Formula, Symmetry, measured, Functional, Remark, Result
Pt3Mn2O8, R-3m, -, r2SCAN+U, -, largest local moment 3.92 Bohr magnetons; magnetization 0.00 T; ferromagnetic stabilization energy relative to the lowest competing magnetic order -22 meV per magnetic atom
Ti4Li3O9, C2/m, -, DFT (r2SCAN), -, largest local moment 0.13 Bohr magnetons; unsigned degree of spin polarisation at E_F 38 %
W2K3Cl9, R3m, -, DFT (r2SCAN), -, largest local moment 1.10 Bohr magnetons; magnetization 0.00 T; ferromagnetic stabilization energy relative to the lowest competing magnetic order -207 meV per magnetic atom
MnKBr3, I4/mcm, -, r2SCAN+U+rVV10, -, largest local moment 4.52 Bohr magnetons; magnetization 0.00 T; ferromagnetic stabilization energy relative to the lowest competing magnetic order -32 meV per magnetic atom
WFeCo2H, P4/mmm, -, DFT (r2SCAN), -, largest local moment 1.31 Bohr magnetons; magnetization 0.30 T; unsigned degree of spin polarisation at E_F 8 %; ferromagnetic stabilization energy relative to the lowest competing magnetic order 8.7 meV per magnetic atom
Sn3Ce2As5, R-3m, -, DFT (r2SCAN), the magnetic order is undecided, largest local moment 0.95 Bohr magnetons; magnetization 0.09 T; unsigned degree of spin polarisation at E_F 54 %; ferromagnetic stabilization energy relative to the lowest competing magnetic order -1 meV per magnetic atom
Ni2Yb3Si2, R-3m, -, DFT (r2SCAN), -, largest local moment 0.24 Bohr magnetons; magnetization 0.04 T; unsigned degree of spin polarisation at E_F 26 %; ferromagnetic stabilization energy relative to the lowest competing magnetic order 5 meV per magnetic atom
EuCaO2, R-3m, -, DFT-PBE, -, largest local moment 6.56 Bohr magnetons; magnetization 0.00 T; unsigned degree of spin polarisation at E_F 0.0 %; ferromagnetic stabilization energy relative to the lowest competing magnetic order -1 meV per magnetic atom
V6O13, Fmmm, -, DFT (r2SCAN), the magnetic order is undecided, largest local moment 0.77 Bohr magnetons; magnetization 0.00 T; unsigned degree of spin polarisation at E_F 0.0 %; ferromagnetic stabilization energy relative to the lowest competing magnetic order -1 meV per magnetic atom
Cr2O3, R32, "Cr2O3 (R-3c): ordered moment 2.8 μB (for Cr, 4.2 K)", r2SCAN+U, -, largest local moment 2.44 Bohr magnetons; magnetization 0.00 T; ferromagnetic stabilization energy relative to the lowest competing magnetic order -125 meV per magnetic atom
AuAgF7, Imma, -, DFT-PBE, -, largest local moment 0.22 Bohr magnetons; magnetization 0.00 T; ferromagnetic stabilization energy relative to the lowest competing magnetic order -11 meV per magnetic atom
Rh3Mn4Te4, I-42m, -, r2SCAN+rVV10, -, largest local moment 4.12 Bohr magnetons; magnetization 0.90 T; unsigned degree of spin polarisation at E_F 84 %; ferromagnetic stabilization energy relative to the lowest competing magnetic order 62.1 meV per magnetic atom
EuPtSi, Pnma, -, DFT (r2SCAN), -, largest local moment 6.67 Bohr magnetons; magnetization 0.00 T; unsigned degree of spin polarisation at E_F 0.0 %; ferromagnetic stabilization energy relative to the lowest competing magnetic order -6 meV per magnetic atom
EuB2O3F2, Pnc2, -, DFT (r2SCAN), the magnetic order is undecided, largest local moment 6.82 Bohr magnetons; magnetization 1.05 T; ferromagnetic stabilization energy relative to the lowest competing magnetic order 0.0 meV per magnetic atom
AlNbZr2, P42/mmc, -, DFT (r2SCAN), -, largest local moment 0.08 Bohr magnetons; magnetization 0.07 T; unsigned degree of spin polarisation at E_F 16 %; ferromagnetic stabilization energy relative to the lowest competing magnetic order 2 meV per magnetic atom
FeTaB, P-62m, -, DFT-PBE, -, largest local moment 0.90 Bohr magnetons; magnetization 0.07 T; unsigned degree of spin polarisation at E_F 6 %; ferromagnetic stabilization energy relative to the lowest competing magnetic order -10 meV per magnetic atom
CoEr2Ge2, C2/m, -, DFT (r2SCAN), 4f moments left out, largest local moment 0.89 Bohr magnetons; magnetization 0.00 T; unsigned degree of spin polarisation at E_F 0.0 %; ferromagnetic stabilization energy relative to the lowest competing magnetic order -11 meV per magnetic atom
VPO4·H2O, C2/c, -, r2SCAN+U+rVV10, -, largest local moment 1.52 Bohr magnetons; magnetization 0.27 T; ferromagnetic stabilization energy relative to the lowest competing magnetic order 1 meV per magnetic atom
Mn(OH)3·H2O, Pc, -, r2SCAN+rVV10, -, largest local moment 3.29 Bohr magnetons; magnetization 0.00 T; ferromagnetic stabilization energy relative to the lowest competing magnetic order -4 meV per magnetic atom
PtFe4P, P-3m1, -, DFT (r2SCAN), -, largest local moment 3.00 Bohr magnetons; magnetization 1.77 T; unsigned degree of spin polarisation at E_F 7 %; ferromagnetic stabilization energy relative to the lowest competing magnetic order 125 meV per magnetic atom
Gd2UO5, R-3m, -, DFT (r2SCAN), -, largest local moment 6.84 Bohr magnetons; magnetization 0.00 T; ferromagnetic stabilization energy relative to the lowest competing magnetic order -7 meV per magnetic atom
CrFe2O3F3, R-3, -, r2SCAN+U, -, largest local moment 4.03 Bohr magnetons; ferromagnetic stabilization energy relative to the lowest competing magnetic order -98.5 meV per magnetic atom
IrCaSr2O6, P21/c, "ordered moment 1.33 μB (for Ir, by neutron diffraction)", DFT (r2SCAN), -, largest local moment 1.17 Bohr magnetons; magnetization 0.00 T; ferromagnetic stabilization energy relative to the lowest competing magnetic order -42 meV per magnetic atom
Ca4MnO5, R-3m, -, DFT (r2SCAN), -, largest local moment 4.28 Bohr magnetons; magnetization 0.00 T; ferromagnetic stabilization energy relative to the lowest competing magnetic order -10 meV per magnetic atom
KCr(C2O4)2·2H2O, C2/m, -, r2SCAN+U, the magnetic order is undecided, largest local moment 2.43 Bohr magnetons; magnetization 0.15 T; ferromagnetic stabilization energy relative to the lowest competing magnetic order 0.0 meV per magnetic atom
EuF3, P63/m, -, DFT (r2SCAN), -, largest local moment 5.90 Bohr magnetons; magnetization 1.22 T; ferromagnetic stabilization energy relative to the lowest competing magnetic order 0.0 meV per magnetic atom
Fe3Cr3O8, Pmma, -, r2SCAN+U, -, largest local moment 4.00 Bohr magnetons; magnetization 0.47 T; ferromagnetic stabilization energy relative to the lowest competing magnetic order -55 meV per magnetic atom
AlLa3, R-3m, -, DFT (r2SCAN), the magnetic order is undecided, largest local moment 0.19 Bohr magnetons; magnetization 0.06 T; unsigned degree of spin polarisation at E_F 9 %; ferromagnetic stabilization energy relative to the lowest competing magnetic order 0.7 meV per magnetic atom
Fe2RbF7, Cm, -, r2SCAN+U, -, largest local moment 4.09 Bohr magnetons; magnetization 0.08 T; unsigned degree of spin polarisation at E_F 33 %; ferromagnetic stabilization energy relative to the lowest competing magnetic order -112 meV per magnetic atom
Mn3Ba2As4, Ibam, -, DFT (r2SCAN), -, largest local moment 3.86 Bohr magnetons; magnetization 0.00 T; unsigned degree of spin polarisation at E_F 0.0 %; ferromagnetic stabilization energy relative to the lowest competing magnetic order -117 meV per magnetic atom
CoIBr, I212121, -, DFT (r2SCAN), -, largest local moment 2.43 Bohr magnetons; magnetization 0.00 T; ferromagnetic stabilization energy relative to the lowest competing magnetic order -43 meV per magnetic atom
TiKSe2, R-3m, -, DFT (r2SCAN), the magnetic order is undecided, largest local moment 0.85 Bohr magnetons; magnetization 0.00 T; unsigned degree of spin polarisation at E_F 0.0 %; ferromagnetic stabilization energy relative to the lowest competing magnetic order -1 meV per magnetic atom